First-principles data

At the r²SCAN0 level, monoclinic Al6P3AsSb2 (space group Pm) (keeping the Ga6P3AsSb2 lattice) shows a computed direct band gap of 2.177 eV. At the LDA level, monoclinic ordered Zr0.25Ti0.75O2 (space group P2/m) (remark: without LO-TO splitting) shows a highest-frequency Γ mode without LO–TO splitting of 811 cm^-1. According to PBE, trigonal YSc2N3 (space group P-3m1) has a length of lattice vector a of 3.291 Å, a c lattice constant of 8.051 Å, a theoretical density of 4.857 g cm⁻³, a mean NN distance of 2.311 Å, a minimum first-shell distance around Y of 2.388 Å and a maximum first-shell Y–neighbour separation r_max of 2.388 Å. According to HSEsol, YSc2InN4 (space group I-4m2) (+0.75% biaxial strain in the (001) plane) has a computed direct band gap of 1.782 eV. At the PBEsol level, monoclinic In2AlN2As (space group Pm) shows an average volume per atom of 17 Å³ per atom. According to r2SCAN, tetragonal K2SiBrI5 (space group I4mm) has a softest optical mode frequency at q = 0 (negative if unstable) of -31.73 cm^-1. According to r2SCAN, hexagonal Rb3Fe2F9 (space group P6_3/mmc) has a magnetization M of 0.7 Bohr magnetons per atom. According to rigid-ion Morse (force field), Fe2O3 (space group R-3c) (+1.6% biaxial strain in the (0001) plane) has a strain energy of 6.030 meV atom⁻¹ and a mean in-plane normal stress in the tension-positive convention of 6.241 GPa. At the PBE+D3 level, triclinic ordered Ge0.5Si0.5O2 (space group P1) (C2 chemical order, 25% hetero-pairs) (remark: doubtful: it includes the strain energy of another functional's geometry) shows a total-energy difference E − E(ordered P21) of -18.55 meV atom⁻¹. At the LDA level, monoclinic Y2Sc4InN7 (space group Cm) (under uniaxial strain of -2.25% in the [100] direction, other dimensions fixed) shows a computed bandgap of 0.3 eV. At the SevenNet-0 (machine-learned potential) level, tetragonal ordered CsI0.5Br0.5 (space group P4/mmm) shows an elastic stiffness c44 of 2.73 GPa. At the PBEsol level, MgIn2SnO6 (space group P-6m2) shows an average volume per atom of 13 Å³ per atom. At the PBE level, trigonal CaGaGeH (space group P3m1) (biaxially strained by +2% in the (0001) plane) (remark: without LO-TO splitting) shows a highest-frequency Γ mode without LO–TO splitting of 1155 cm^-1. According to PBE, SrGeMoO6 (space group P312) (-2.25% biaxial strain in the (11-20) plane, other dimensions held) has a strain energy of 10.16 meV atom⁻¹ and a mean in-plane normal stress in the tension-positive convention of -5.249 GPa. According to LDA, Ge3Si7 (space group R3m) has a computed direct band gap of 0.908 eV. At the PBE+D3(BJ) level, orthorhombic TaWMo2S8 (space group Pmm2) shows a computed bandgap of 0.0 eV. According to r2SCAN, rhombohedral ordered Ge0.125Si0.875 (space group R3m) has an average volume per atom of 20 Å³ per atom. At the SevenNet-0 (machine-learned potential) level, ZnIn2SiO6 (space group P4/mmm) (remark: without LO-TO splitting) shows a highest-frequency Γ mode without LO–TO splitting of 868 cm^-1. At the RPBE+D3 level, orthorhombic CsAuO (space group Cmcm) (remark: doubtful) shows an effective mass of electrons of 1.29 mₑ. According to PBE, spinel CuCo2O4 (biaxially strained by -0.8% in the (001) plane) has a maximum site-projected spin moment of 0.268 Bohr magnetons, a strain energy of 0.677 meV atom⁻¹ and a mean in-plane normal stress in the tension-positive convention of -1.374 GPa. According to PET-MAD-S 1.6 (machine-learned potential), rhombohedral C3Si5 (space group R3m) has a ΔH_f of 0.2 eV atom⁻¹. According to PET-MAD-S 1.6 (machine-learned potential), Ta5NbN3 (space group Cm) has a ΔH_f of -1.1 eV atom⁻¹. Measurements on Ga2O3 (C2/m) find a volume of 10.44 Å³/atom (273 K, diffraction). According to GFN1-xTB (tight binding), alpha-Ga2O3 (space group R-3c) has an average volume per atom of 10 Å³ per atom. According to GFN1-xTB (tight binding), monoclinic Ga2Al4PAs5 (space group Cm) (remark: without LO-TO splitting) has a highest-frequency Γ mode without LO–TO splitting of 399 cm^-1. At the r²SCAN+rVV10 level, rhombohedral Sb2Se3 (space group R-3m) shows a softest optical mode frequency at q = 0 (negative if unstable) of 50.78 cm^-1. According to Tersoff (force field), GeSi5 (space group Pmma) (-2.4% uniaxial strain along [010], other dimensions held) has a strain energy of 6.575 meV atom⁻¹ and a tension-positive uniaxial stress of -4.324 GPa. In experiments on unstrained ZnS (phase not stated), the band gap is 3.68 eV (bulk, approximate value). At the PBEsol level, trigonal ZnS (space group P3m1) ([0001] axis strained uniaxially by -2.4%) shows a computed bandgap of 2.1 eV. As measured, unstrained NaMgAs (P4/nmm) has a volume of 23.26 Å³/atom (diffraction). According to PBE, tetragonal NaMgAs (space group P4/nmm) ([001] axis strained uniaxially by -0.75%) has an average volume per atom of 23 Å³ per atom. According to PBEsol, tetragonal Li2TiWO6 (space group P4/m) has a softest optical mode frequency at q = 0 (negative if unstable) of -213.7 cm^-1. According to SevenNet-l3i5 (machine-learned potential), cubic ordered Hf0.25Ti0.75N (space group Pm-3m) has a ΔH_f of -1.8 eV atom⁻¹. According to PBE, tetragonal Ni15Al4Sn (space group P4/mmm) has an average volume per atom of 12 Å³ per atom. Experimentally, CuGaSe2 (I-42d) has a formation enthalpy of -316.6 kJ/mol. At the LDA level, trigonal CuGaSe2 (space group P3m1) (remark: doubtful: it includes the strain energy of another functional's geometry) shows a ΔH_f of -0.3 eV atom⁻¹.